Computed values

crystal, space group, case, method, remark, result, expt.
Co7Hf4Ge6, Im-3m, "Ta_Hf, 1 out of 8", PBEsol, -, density of states within about 0.4 eV of the Fermi level 0.570 states/eV per atom, -
rock-salt InP, -, -, r2SCAN+SOC, -, density of states within about 0.4 eV of the Fermi level 0.453 states/eV per atom, -
Cu4Zn5, I4/mmm, "Cd substituting for Zn (next to 6 Cu and 6 Zn), 1 in 15", MACE-MPA-0 (machine-learned potential), -, substitution energy 0.52 eV, -
HfFeCoGa, F-43m, "Ni substituting for Co, 1 in 8", mBEEF, -, density of states within about 0.4 eV of the Fermi level 0.466 states/eV per atom, -
AuAgCl4, -, "Mg_Ag in a sheet, 1 out of 6", PBEsol, -, work function 5.78 eV, -
AuPd2Cr, P4/mmm, "Ni_Cr, 1 out of 8", PBEsol, doubtful, substitution energy 0.37 eV, -
Fe2P2O7, C2/m, "Ag substituting for Fe, 1 in 6", r²SCAN, -, net spin moment of the cell 21 μB; largest spin moment on one atom 3.839 μB, -
In6N2P3As, P3m1, -, HSE06, -, calculated widest gap near the Fermi level 0.210 eV; calculated gap between filled and empty levels 0.210 eV, -
powellite (MoCaO4), -, "(101) surface, 14.2 Å thick layer", r²SCAN, -, electron affinity 2.45 eV, -
BiYLa, I4/mmm, -, r²SCAN, -, energy of formation -0.82 eV per atom, -
PbO2, Pnma, "Li_Pb, 1 out of 8", r²SCAN, -, density of states within about 0.4 eV of the Fermi level 0.863 states/eV per atom, -
BiYO3 (0001) surface, R-3, 9.8 Å thick layer, HSE06, -, calculated band gap 3.86 eV, "BiYO3 (defective fluorite-type cubic, Fm-3m): smallest direct gap = 3.6 eV (film, spectroscopic ellipsometry and optical transmission)"